Calculated properties

## MgBePH (P3m1)
rSCAN results
volume: 12 Å³/atom

## NaCl-type indium phosphide, -0.5% (110) biaxial strain
HSE results
volume: 20 Å³/atom
measured: unstrained InP (F-43m): volume 25.41 Å³/atom (diffraction)

## Ga (P-1)
DFT-LDA results
volume: 17 Å³/atom
measured: Ga (Cmcm): volume 18.63 Å³/atom (220 K, diffraction)

## tetragonal RuPtNi2Ge2 (P4mm, No. 99)
GGA-PBEsol results
volume: 13 Å³/atom

## monoclinic Sc3Tl2InSe6 (C2/m, No. 12)
GGA-PBEsol results
volume: 25 Å³/atom

## cubic Mg3HgS4 (P-43m, No. 215), +1% (110) biaxial strain
PBEsol+D4 results
volume: 23 Å³/atom

## trigonal SiBiSe3 (P-31m, No. 162)
rVV10 results
volume: 28 Å³/atom

## AlB2-type calcium disilicide (P6/mmm, No. 191), under an applied pressure of 5 GPa
r²SCAN results
volume: 19 Å³/atom
measured: CaSi2 (P-3m1) at ambient pressure: volume 22.25 Å³/atom (diffraction)

## tetragonal SrAgO2 (P4/mmm, No. 123), +0.8% [001] uniaxial strain
DFT-LDA results
volume: 14 Å³/atom

## tetragonal beryllium sulfide (P42/mnm, No. 136)
rVV10 results
volume: 15 Å³/atom

## rhombohedral Al3B4N7 (R3m, No. 160), under an applied pressure of 2.5 GPa
r²SCAN results
volume: 8 Å³/atom

## tetragonal AgAcPH (P4/nmm, No. 129)
r²SCAN results
volume: 19 Å³/atom

## cubic Ti3AlC (Pm-3m, No. 221), +1.2% (001) biaxial strain
mBEEF results
volume: 15 Å³/atom

## Mg4Cl3FAt4 (I-42m)
r2SCAN+D3(BJ) results
volume: 27 Å³/atom

## orthorhombic LuScS2BrCl (Pmm2, No. 25)
r2SCAN+D3(BJ) results
volume: 25 Å³/atom

## trigonal AlNbMo4 (P-3m1, No. 164)
OFR2 results
volume: 16 Å³/atom

## tetragonal La2PTe (P4/mmm, No. 123)
GGA-PBEsol results
volume: 30 Å³/atom

## hexagonal ScPt2Al (P63/mmc, No. 194)
GGA-PBEsol results
volume: 17 Å³/atom

## trigonal HfPd2P2 (P-3m1, No. 164)
r²SCAN results
volume: 16 Å³/atom

## anti-CdCl2-type diyttrium carbide
GGA-PBEsol results
volume: 22 Å³/atom
measured: volume 22.71 Å³/atom (diffraction)

## orthorhombic Ta7W (Cmmm, No. 65)
TM results
volume: 18 Å³/atom

## orthorhombic Cu2HgZrSe2Te2 (Fmm2, No. 42), -1% (100) biaxial strain
GGA-PBEsol results
volume: 26 Å³/atom

## trigonal V6N (P-31m, No. 162)
r²SCAN results
volume: 12 Å³/atom

## trigonal In2B4As3N3 (P3m1, No. 156)
r²SCAN results
volume: 12 Å³/atom

## orthorhombic LaCo4Al (Cmmm, No. 65)
HSE results
volume: 17 Å³/atom

## trigonal SrNiSeO6 (P312, No. 149), under an applied pressure of 2 GPa
DFT-LDA results
volume: 12 Å³/atom

## orthorhombic Ba2SrS3 (Immm, No. 71)
WC results
volume: 30 Å³/atom

## hexagonal Sc3AlC (P63/mmc, No. 194)
r2SCAN+rVV10 results
volume: 18 Å³/atom

## hexagonal BaFCl (P-6m2, No. 187)
GGA-PBEsol results
volume: 24 Å³/atom
measured: BaFCl (P4/nmm): volume 23.56 Å³/atom (diffraction)

## rhombohedral In4GaAs5 (R3m, No. 160)
PET-MAD-S 1.6 (machine-learned potential) results
volume: 27 Å³/atom

## rhombohedral Ga3AlP2Sb2 (R3m, No. 160), +1.2% [11-20] uniaxial strain
r²SCAN results
volume: 25 Å³/atom

## 4H-silicon carbide (P63mc, No. 186), -1.5% (10-10) biaxial strain
GFN1-xTB (tight binding) results
volume: 11 Å³/atom
measured: unstrained SiC (24-layer polytype, R3m): volume 10.37 Å³/atom (diffraction)